Calculated properties

Compound; Symmetry; Case; Theory; Remark; Result; measured
Hf2ZnC; P6_3/mmc, No. 194; P substituting for C (P(C)), sublattice concentration 1/8; vdW-DF-cx; -; density of states within about 0.4 eV of the Fermi level 0.603 states/eV per atom; -
Sc2AsSb; C2/m; -; optB88-vdW; -; density of states within about 0.4 eV of the Fermi level 0.213 states/eV per atom; -
Ca2Pd2Si; Fdd2, No. 43; Hf substituting for Ca (Hf(Ca)), sublattice concentration 1/12; PBEsol; -; density of states within about 0.4 eV of the Fermi level 0.507 states/eV per atom; -
L12 NbRu3; Pm-3m; Ir substituting for Ru, 1 in 24; PBEsol; -; density of states within about 0.4 eV of the Fermi level 1.063 states/eV per atom; -
A15 Mo3Al; Pm-3n, No. 223; -; AM05; -; density of states within about 0.4 eV of the Fermi level 0.447 states/eV per atom; -
Co3Si; I4/mcm; Ge substituting for Si, 1 in 8; HSE06; -; "density of states within about 0.4 eV of the Fermi level 0.258 states/eV per atom; spin polarisation near the Fermi level -11.87 %; net spin moment of the cell 38.37 μB; largest spin moment on one atom 1.783 μB"; -
SrCa2Zn2; C2/m; -; HSE06; -; density of states within about 0.4 eV of the Fermi level 0.696 states/eV per atom; -
SrRhGa3; I4mm; neutral Rh vacancy, 25-atom cell; LDA; -; density of states within about 0.4 eV of the Fermi level 0.529 states/eV per atom; -
HfZrNi2Ge4; P4mm; -; MS0; -; density of states within about 0.4 eV of the Fermi level 0.616 states/eV per atom; -
MgY2AlN; P4/mmm; neutral Mg vacancy, 30-atom cell; PBEsol; -; density of states within about 0.4 eV of the Fermi level 0.450 states/eV per atom; -
SrZn5; P6/mmm; Pd substituting for Zn (6-fold site), 1 in 30; r²SCAN; -; density of states within about 0.4 eV of the Fermi level 0.382 states/eV per atom; -
Ta4Nb2Si2C7P; Cm, No. 8; middle impurity pair; r²SCAN; -; density of states within about 0.4 eV of the Fermi level 0.334 states/eV per atom; -
SrCuGaN; P4/nmm; neutral Sr vacancy, 32-atom cell; rVV10; -; density of states within about 0.4 eV of the Fermi level 0.253 states/eV per atom; -
Cu3AsSe4; I-42m, No. 121; vanadium substituting for Cu (site 2 of 2), V doping level: 6.67%; BEEF-vdW; -; density of states within about 0.4 eV of the Fermi level 0.388 states/eV per atom; -
1T-NbSe2; -; Sr substituting for Nb (Sr(Nb)), sublattice concentration 1/9; HSEsol; -; density of states within about 0.4 eV of the Fermi level 0.377 states/eV per atom; -
Ag2GaGeTe4; I-4, No. 82; -; HISS; -; density of states within about 0.4 eV of the Fermi level 0.302 states/eV per atom; -
Y2CuAs2; P6_3/mmc, No. 194; -; PBEsol; -; density of states within about 0.4 eV of the Fermi level 0.311 states/eV per atom; -
B2 FeAl; -; -; r²SCAN+rVV10; -; "density of states within about 0.4 eV of the Fermi level 1.025 states/eV per atom; spin polarisation near the Fermi level -78.77 %; largest spin moment on one atom 0.814 μB"; ordered moment 0 μB (for Fe)
Sc4InBiN2; P-6m2, No. 187; -; r²SCAN+SOC; -; density of states within about 0.4 eV of the Fermi level 0.472 states/eV per atom; -
B11 TiAg; -; Cd substituting for Ag (Cd(Ag)), sublattice concentration 1/16; HSE06; -; density of states within about 0.4 eV of the Fermi level 0.342 states/eV per atom; -
A15 V3Ge; -; Sb substituting for Ge (Sb(Ge)), sublattice concentration 1/8; BEEF-vdW; -; density of states within about 0.4 eV of the Fermi level 1.272 states/eV per atom; -
O3-LiMoO2; -; -; r²SCAN+SOC; -; density of states within about 0.4 eV of the Fermi level 0.250 states/eV per atom; -
Sc5As4Se; I4/m, No. 87; neutral Sc interstitial (Sc(i)), periodic cell with 30 atoms; HISS; -; density of states within about 0.4 eV of the Fermi level 0.343 states/eV per atom; -
Sr3Au2In7; C2/m, No. 12; Sn substituting for In (Sn(In)) (7-fold site), sublattice concentration 1/21; r²SCAN; -; density of states within about 0.4 eV of the Fermi level 0.387 states/eV per atom; -
LaAuIn3; Fmm2, No. 42; -; PBEsol+SOC; -; density of states within about 0.4 eV of the Fermi level 0.327 states/eV per atom; -
A15 W; -; substitutional La impurity (La(W)) (12-fold site), La doping level: 12.5%; HISS; -; density of states within about 0.4 eV of the Fermi level 0.633 states/eV per atom; -
BaMg4Ge3; P4/mmm; neutral Mg vacancy, 32-atom cell; r²SCAN; -; density of states within about 0.4 eV of the Fermi level 0.217 states/eV per atom; -
FeAl6; Cmcm, No. 63; -; LDA; -; density of states within about 0.4 eV of the Fermi level 0.340 states/eV per atom; -
In3Ga3N4As2; P3m1, No. 156; Si substituting for Ga (Si(Ga)) (site 2 of 3), sublattice concentration 1/9; HSE06; -; density of states within about 0.4 eV of the Fermi level 0.105 states/eV per atom; -
La2Pd4BiSb3; P-4m2; neutral Pd-on-Sb antisite (5-fold site), 30-atom cell; r²SCAN+D3(BJ)-ATM; -; density of states within about 0.4 eV of the Fermi level 0.455 states/eV per atom; -
PtAgBi2O6; R3; neutral H interstitial, 30-atom cell; PBEsol; doubtful: the average over energy may be far from the value at the Fermi level itself, and can even change the other way; density of states within about 0.4 eV of the Fermi level 0.309 states/eV per atom; -
NbRh; P4/mmm, No. 123; Pd substituting for Rh (Pd(Rh)), Pd doping level: 25%; BEEF-vdW; -; density of states within about 0.4 eV of the Fermi level 0.855 states/eV per atom; -